Formula & Symmetry & System & Functional & Volume [Å³ per atom] & experiment \\
\hline
Y4Si3 & No. 220 & without spin polarization & r²SCAN & 24.3 & - \\
CsScO2 & No. 122 & - & r²SCAN & 20.7 & - \\
Sc2TcO5 & C2/c & - & r²SCAN & 11.2 & - \\
Be4SnS4 & No. 87 & - & r²SCAN+rVV10 & 15.8 & - \\
Mo2Mn4Zn4GaAl2B2 & No. 65 & - & r²SCAN & 13.1 & - \\
rocksalt lanthanum antimonide & - & - & r²SCAN & 35.3 & volume = 34.35 Å³/atom (diffraction) \\
Ru2InSb5 & No. 7 & - & r²SCAN+rVV10 & 22.8 & - \\
Pa2GeS & No. 194 & - & r²SCAN & 23.1 & - \\
InVF6 & R-3 & - & r²SCAN & 13.5 & - \\
CoRhGe & No. 62 & without spin polarization & r²SCAN & 12.6 & - \\
PtSb2S4 & P21/m & - & HSE06+D3 & 21.3 & - \\
TiTe2 (titanium ditelluride) & No. 166 & - & r²SCAN+rVV10 & 28.3 & TiTe2 (P-3m1): volume = 26.76 Å³/atom (diffraction) \\
Ag2PtMoTe6 & No. 2 & - & r²SCAN+rVV10 & 27.1 & - \\
pyrite-type platinum diantimonide & - & without spin polarization & r²SCAN+rVV10 & 22.6 & PtSb2 (Pa-3): volume = 22.28 Å³/atom (diffraction) \\
Sn2Ge2Sb5 & No. 164 & - & r²SCAN+rVV10 & 29.8 & - \\
Sn5Te4 & No. 129 & - & r²SCAN+rVV10 & 31.3 & - \\